Calculations on beta-lutetium pyrosilicate with DFT (r2SCAN) yield an average linear thermal expansion coefficient at 300 K of 2.0 ×10⁻⁶ K⁻¹, a mean α<sub>L</sub> (300–1000 K) of 3.2 ×10⁻⁶ K⁻¹, a direction-averaged linear thermal expansivity at 300 K from a full quasi-harmonic calculation of 2.0 ×10⁻⁶ K⁻¹, a Grüneisen parameter γ at 300 K of 0.41, a thermal pressure coefficient at 300 K of 0.93 MPa/K and a zero-point lattice expansion ΔV/V of 0.55 % of volume. When it is measured, the linear thermal expansion coefficient is 5.4 10⁻⁶/K (polycrystal, 295 to 1523 K, dilatometry up to 1250 °C).

With DFT (r2SCAN), we obtain for benitoite-type BaSnSi3O9 an average linear thermal expansion coefficient at 300 K of 2.6 ×10⁻⁶ K⁻¹, a mean α<sub>L</sub> (300–1000 K) of 3.8 ×10⁻⁶ K⁻¹, a direction-averaged linear thermal expansivity at 300 K from a full quasi-harmonic calculation of 2.6 ×10⁻⁶ K⁻¹, a Grüneisen parameter γ at 300 K of 0.47, a thermal pressure coefficient at 300 K of 0.91 MPa/K and a zero-point lattice expansion ΔV/V of 0.58 % of volume.